First-principles data

We ran r2SCAN meta-GGA on TiVWCo9 (space group R3m) ((11-20)-plane biaxial strain: -2.4%) and found that its cell volume per atom is 10.6 A^3/atom. When OsO4 (space group I-42m) (under 4 GPa) is calculated with HSE06+D3, the cell volume per atom is 14.0 A^3/atom. In experiments on OsO4 (C2) at ambient pressure, the volume is 16.43 Å³/atom (diffraction). When SO2 (space group Aea2) (at 1 GPa) is calculated with r2SCAN+D3(BJ), the cell volume per atom is 15.8 A^3/atom. Experimentally, SO2 (Aea2) at ambient pressure has a volume of 18.45 Å³/atom (143 K, diffraction). We ran DFT (PBEsol) on MnFe2Al4 (space group R-3m) (under 5 GPa) (remark: doubtful) and found that its cell volume per atom is 12.7 A^3/atom. When ordered Ta0.5Nb0.5As (space group Imm2) ((001)-plane biaxial strain: -2.4%) is calculated with vdW-DF2, the cell volume per atom is 18.7 A^3/atom. When HgS (space group I-4m2) is calculated with SCAN, the cell volume per atom is 25.9 A^3/atom. Experimentally, HgS (F-43m) has a volume of 25.05 Å³/atom (diffraction). When La2HfRh4Ge3 (space group P-4m2) ((100)-plane biaxial strain: -1%) is calculated with MACE-MPA-0 (machine-learned potential), the cell volume per atom is 19.4 A^3/atom. We ran r2SCAN meta-GGA on Cu5Pd (space group P4/mmm) and found that its cell volume per atom is 12.1 A^3/atom.